Computed values

With r2SCAN meta-GGA, we obtain for trilithium niobate (I4/mmm, #139) (-0.75% isotropic strain within the (110) plane) (remark: without LO-TO splitting) a highest phonon wavenumber at q = 0 (without LO–TO splitting) of 700 1/cm. With OFR2, we obtain for beta-molybdenum monoboride (Cmcm, #63) (-0.5% isotropic strain within the (010) plane) an average volume per atom of 10.2 Å³ per atom. As measured, unstrained MoB (I41/amd) has a volume of 10.23 Å³/atom (diffraction). Calculations on ordered KYSe1.5S0.5 (Cm, #8) with vdW-DF2 yield an alloy formation enthalpy from the P-3m1 parent compounds KYS2 and KYSe2 of 4.712 meV per atom. Calculations on V7Pt (Im-3m, #229) with r2SCAN meta-GGA yield a calculated bandgap energy of 0.00 eV. Calculations on Na5Al2 (R-3m, #166) with DFT (PBEsol) yield an E_f of 0.14 eV per atom. With rVV10, we obtain for ZrTa3Si4Te4 (I4mm, #107) an average volume per atom of 22.1 Å³ per atom. With r2SCAN meta-GGA, we obtain for VCuNi (P-6m2, #187) (constrained to the VPtNi lattice) a lowest zone-center optical phonon frequency (negative if imaginary) of -140.9 1/cm. With r2SCAN meta-GGA, we obtain for Ti6AuPd (Pm-3, #200) a density of electronic states g(E) within roughly 0.2 eV on either side of the Fermi level of 1.123 states/eV per atom.